[HSE06] yttrium scandium indium nitride Y2ScInN4 (#119), +4.5% biaxial strain in the (001) plane, other dimensions held: theoretical smallest direct gap = 1.882 eV
[HSE06@PBE] As2Se3, atomically thin sheet, on the lattice of Sb2Se3: electron affinity = 5.02 eV
[PBE] tantalum manganese ruthenium carbide Ta3MnRu4C2 (#127): energy of formation = -0.16 eV per atom
[PET-OMat-S+D3(BJ) (machine-learned potential)] cesium rubidium lead bromide CsRbPb2Br6 (#123): energy of formation = -1.51 eV per atom
[PBEsol] Ag2CuIS3Te (#8): mean electron mass = 0.24 electron masses
[PBEsol] gamma′-Co3Ti (remark: doubtful): net moment = 0.59 μB per atom
[r²SCAN+rVV10] lead tin oxide PbSn3O4 (#8), at 2 GPa: mean electron mass = 0.29 electron masses
[r2SCAN] niobium vanadium carbide Nb3VC2 (#156): lowest optical phonon at the zone centre (negative if imaginary) = 84.52 cm⁻¹
[PBE] tungsten tantalum sulfide WTaS4 (#187) (remark: doubtful: it includes the strain energy of another functional's geometry): energy of formation = -0.97 eV per atom
[PBE] ordered Ge0.5Si0.5O2 (#4), -3.6% biaxial strain in the (100) plane (remark: doubtful): mean distance to the nearest neighbour = 1.685 Å, shortest distance from Ge to its first shell of neighbours = 1.767 Å, longest distance from Ge to its first shell of neighbours = 1.780 Å, strain normal to the (100) plane = 0.680 %
[PBEsol] Zr-Nb compound ZrNb7 (#10), -0.75% biaxial strain in the (100) plane: density of states within about 0.2 eV of the Fermi level = 1.537 states/eV per atom, mean in-plane stress, positive in tension = -1.044 GPa
[PBEsol] ordered Si0.25Ge0.75C (#215), +1.5% biaxial strain in the (111) plane (remark: without LO-TO splitting): top optical phonon = 756 cm⁻¹
[rev-vdW-DF2] strontium bismuth tantalum oxide Sr2BiTaO6 (#25): volume = 16.8 Å³ per atom
[PET-OMat-S (machine-learned potential)] titanium molybdenum nitride TiMoN2 (#187): energy of formation = -0.99 eV per atom
[PBE+D3(BJ)] ReSTe (#160): volume = 19.8 Å³ per atom [experiment: ReSTe (F-43m): volume 21.19 Å³/atom (diffraction)]
[PBEsol] Ti-Fe compound TiFe (#221), +3.6% biaxial strain in the (001) plane: theoretical band gap = 0.00 eV [experiment: unstrained TiFe (CsCl type, Pm-3m): band gap 0 eV (a metal, no gap)]
[SevenNet-l3i5 (machine-learned potential)] rubidium niobium oxide Rb3NbO8 (#121): volume = 17.9 Å³ per atom
[LDA] rock-salt ClLi (#225), +1% biaxial strain in the (110) plane: volume = 15.5 Å³ per atom [experiment: unstrained ClLi (Fm-3m): volume 17.00 Å³/atom (diffraction)]
[HSE06] CuBiNF (P3m1): theoretical band gap = 1.06 eV
[PBE+D3(BJ)] indium fluoride InF3 (#167), started as R32 (remark: doubtful: it includes the strain energy of another functional's geometry): energy relative to the R-3c structure = -0.01 meV/atom
[PBEsol] Al3AsP3Sb (#25): density of states within about 0.2 eV of the Fermi level = 0.249 states/eV per atom
[r2SCAN] LaGeNO2 (Pmma): energy of formation = -2.06 eV per atom
[PBEsol] Co-Pd-Cu-Sn compound CoPd3Cu2Sn6 (#164): lattice constant a = 4.050 Å, lattice constant c = 15.77 Å, density = 9.028 g/cm³, mean distance to the nearest neighbour = 2.613 Å, shortest distance from Co to its first shell of neighbours = 2.467 Å, longest distance from Co to its first shell of neighbours = 2.598 Å
[PBEsol] ordered AlP0.75As0.25 (#6), +0.75% biaxial strain in the (100) plane: longest distance from Al to its first shell of neighbours = 2.464 Å, strain normal to the (100) plane = -0.520 %
[PBE] indium aluminum gallium oxide In2AlGaO6 (#146): lattice constant a = 5.290 Å, lattice constant c = 13.94 Å, density = 6.226 g/cm³, mean distance to the nearest neighbour = 1.996 Å
[PBEsol] GaB3N2P2 (Amm2), at 3 GPa: lattice constant a = 3.050 Å, lattice constant b = 6.071 Å, lattice constant c = 8.779 Å, density = 3.925 g/cm³, mean distance to the nearest neighbour = 1.762 Å, shortest distance from N to its first shell of neighbours = 1.617 Å
[r2SCAN] yttrium scandium gallium nitride YSc2Ga2N5 (#160): mean electron mass = 0.35 electron masses
[SCAN] PtNiGeSi (Pmn21), +2.4% biaxial strain in the (100) plane (remark: doubtful: the k-mesh, or the interpolation on it, may be too coarse): density of states within about 0.2 eV of the Fermi level = 0.317 states/eV per atom
[LDA] orthorhombic FeSe (#67), -1.5% biaxial strain in the (001) plane: theoretical band gap = 0.00 eV
[AM05] titanium platinum palladium silicide TiPt2PdSi4 (#6), -3% biaxial strain in the (001) plane: density of states within about 0.2 eV of the Fermi level = 0.570 states/eV per atom
[r2SCAN] Eu-Pb compound EuPb3 (#123): theoretical band gap = 0.00 eV
[PET-MAD-S 1.6 (machine-learned potential)] CsLiNb2Se6 (R32): lowest optical phonon at the zone centre (negative if imaginary) = -107.5 cm⁻¹